Computed values

LDA gives TiZrTaSe₆ (P3m1, no. 156) (+1.5% biaxial strain in the (0001) plane) a volume of 21.6 Å³ per atom. HSE12s gives WSiO₄ (I4₁md, no. 109) a computed smallest direct gap of 2.167 eV. r²SCAN predicts that Ga2AlN2P (Imm2) (+1.5% biaxial strain in the (100) plane) has a lowest optical phonon at the zone centre (negative if imaginary) of 156.8 cm⁻¹. HSE06 gives SbSO (I4/mmm, no. 139) (-1% uniaxial strain along [110]) an energy relative to the unstrained cell of 1.132 meV/atom and a uniaxial stress, positive in tension of -2.101 GPa. DD-r²SCANH gives Mg₂CuAlSe₄ (I4̄2m, no. 121) a computed smallest direct gap of 3.264 eV. r²SCAN+SOC predicts that Ti₃Pt₂Ga (P4/mmm, no. 123) has a formation energy of -0.81 eV per atom. r²SCAN+D3(BJ) gives Sn₂S₃Te (P3̄m1, no. 164) a formation energy of -0.45 eV per atom. HSE06 gives W₂IrNi (P4/mmm, no. 123) a volume of 13.9 Å³ per atom. r²SCAN predicts that Sr₂Bi₂O₇ (Imma, no. 74) (-2.4% uniaxial strain along [001], other dimensions held) has a lowest optical phonon at the zone centre (negative if imaginary) of 54.77 cm⁻¹. HSE06 predicts that In₂AuSn₂ (P3m1, no. 156) has a volume of 26.4 Å³ per atom. HSE06 gives MgPb2SnSe4 (C2/m) (at 1 GPa) a longest distance from Pb to its first shell of neighbours of 3.184 Å and a change in volume of -1.834 %. PET-OMat-S (machine-learned potential) predicts that Y₄Se₅S (P1̄, no. 2) has a formation energy of -1.92 eV per atom. rVV10 predicts that HfSTe (P3̄m1, no. 164) has a lowest optical phonon at the zone centre (negative if imaginary) of 21.23 cm⁻¹. PBEsol predicts that AuGaTe₂ (I4̄2d, no. 122) (+3.6% uniaxial strain along [110]) has a lowest optical phonon at the zone centre (negative if imaginary) of 21.22 cm⁻¹. SCAN+rVV10 gives AgO (P4₂/mmc, no. 131) a formation energy of -0.24 eV per atom. Measurements on AgO (P21/c) find a formation enthalpy of -12 kJ/mol (at 298 K). DSH gives MgZnO2 (P-4m2) (at 1.5 GPa) a computed band gap of 5.14 eV. Experimentally, Mg0.5Zn0.5O (alloy) has a band gap of 4.5 eV (film).